Q: What does PBE0@PBE give for diopside (calcium magnesium metasilicate) (C2/c, no. 15) (+0.75% strain applied along the [010] axis)?
A: The theoretical band gap is 7.51 eV.

Task: estimate the PBEsol0 result for TaNb2VO10 (Pm, no. 6) (at 6 GPa).
Answer: theoretical band gap 2.91 eV

Q: What does r²SCAN give for W2MoN3 (R32) (R32 order with 42% unlike pairs)?
A: The theoretical band gap is 0.00 eV.

Task: estimate the PBE result for PtNi7Si8 (Cm, no. 8) (under uniaxial strain of +3% in the [010] direction, other dimensions fixed).
Answer: theoretical band gap 0.00 eV

Q: What does HSEsol give for InGaTe2 (I222, no. 23) (remark: doubtful: the step to a band edge, which was taken from another method's bands, may not hold here)?
A: The theoretical band gap is 0.50 eV.

Task: estimate the HSE06@PBE result for HfSiO4 (P-6m2) (-1.5% biaxial strain in the (0001) plane).
Answer: theoretical band gap 6.31 eV
Experiment gives unstrained HfSiO4 (amorphous) a band gap of 6.0 eV.

Task: estimate the PBE result for Lu2ScCd9 (P-3m1, no. 164).
Answer: theoretical band gap 0.00 eV

Q: What does HSE06@PBE give for Mo4SSe7 (P3m1, no. 156) (-3.6% (0001) biaxial strain)?
A: The theoretical band gap is 1.14 eV.

Q: What does GW (G₀W₀@PBE) give for Sr2PtSeO6 (C2/m)?
A: The theoretical band gap is 3.92 eV.

Q: What does PBE give for cubic perovskite lanthanum cobaltite (at 1.5 GPa)?
A: The theoretical band gap is 0.00 eV.
Experimentally, LaCoO3 (rhombohedral distorted perovskite, R-3c) at ambient pressure has a band gap of 0.6 eV.

Q: What does r²SCAN give for Sr2N (R-3m) (on the lattice of Ca2N)?
A: The theoretical band gap is 0.00 eV.

Task: estimate the LDA result for orthorhombic indium monosulfide (remark: doubtful: the k-points may have missed a band edge, or a crossing of bands).
Answer: theoretical band gap 0.73 eV
In experiments on it, the band gap is 1.9 eV (orthorhombic).

Q: What does PBE give for GeSi4 (Cm, no. 8) (at the lattice parameters of SnSi4)?
A: The theoretical band gap is 0.71 eV.
Experimentally, Si0.8Ge0.2 (alloy, amorphous) has an optical gap of 1.62 eV (film, hydrogenated (a-Si1-xGex:H), glow discharge).

Task: estimate the LAK result for Pb2SbTaO6 (Amm2, no. 38).
Answer: theoretical band gap 0.73 eV

Task: estimate the rev-vdW-DF2 result for NaNiVO4 (Cmcm, no. 63).
Answer: theoretical band gap 0.74 eV

Task: estimate the PBE0 result for ScInN2 (P3m1, no. 156).
Answer: theoretical band gap 3.11 eV

Task: estimate the PBE result for SnZn2Te3 (I4/mmm, no. 139).
Answer: theoretical band gap 0.00 eV

Task: estimate the PBE+rVV10L result for Hf2Ti2S7Se (Cm, no. 8) (remark: doubtful: the gap is so narrow that the bands may be crossed or inverted).
Answer: theoretical band gap 0.14 eV

Task: estimate the GW (G₀W₀@PBE) result for TlAlPAs (Pmm2, no. 25).
Answer: theoretical band gap 0.55 eV

Q: What does PBE give for EuBi2O4I (P4/mmm, no. 123)?
A: The theoretical band gap is 0.00 eV.

Q: What does HSE06@PBE give for KLiTa2O6 (R32, no. 155) (at 4 GPa)?
A: The theoretical band gap is 4.47 eV.

Task: estimate the GLLB-SC result for Ti2Pt2GeSi (R3m, no. 160) (+2% (11-20) biaxial strain).
Answer: theoretical band gap 1.20 eV

Task: estimate the HSE06 result for Pb2TeSe (Pmc2_1, no. 26).
Answer: theoretical band gap 0.80 eV
Experimentally, PbSe0.5Te0.5 (alloy, Fm-3m) has a band gap of 0.3 eV (300 K, optical gap).

Q: What does WC give for V3Pb (P6_3/mmc, no. 194) (+1% (0001) biaxial strain)?
A: The theoretical band gap is 0.00 eV.
In experiments on unstrained V3Pb (A15, Pm-3n), the band gap is 0 eV (a metal, no gap).

Q: What does PBE give for MgBi2HfO6 (R3, no. 146)?
A: The theoretical band gap is 3.12 eV.

Task: estimate the r²SCAN result for As3Ga3N4Sb2 (P3m1, no. 156).
Answer: theoretical band gap 0.00 eV

Task: estimate the WC result for TiSiC2 (P3m1) (on the lattice of ZrSiC2).
Answer: theoretical band gap 0.87 eV

Q: What does PBEsol give for PbSnO3 (Amm2) (+1.5% biaxial strain in the (010) plane)?
A: The theoretical band gap is 0.92 eV.
In the lab, unstrained PbSnO3 (Fd-3m) shows a band gap of 2.8 eV (powder, UV-vis diffuse reflectance).

Task: estimate the B3LYP result for In2AlAs3 (P3m1, no. 156).
Answer: theoretical band gap 1.45 eV

Q: What does HSE06@PBE give for Ag5PS4I2 (Amm2, no. 38)?
A: The theoretical band gap is 2.08 eV.

Q: What does vdW-DF-cx give for SnZnSe2 (P4mm, no. 99)?
A: The theoretical band gap is 0.00 eV.

Task: estimate the HSE06 result for Mg2SSe (P-4m2, no. 115).
Answer: theoretical band gap 3.85 eV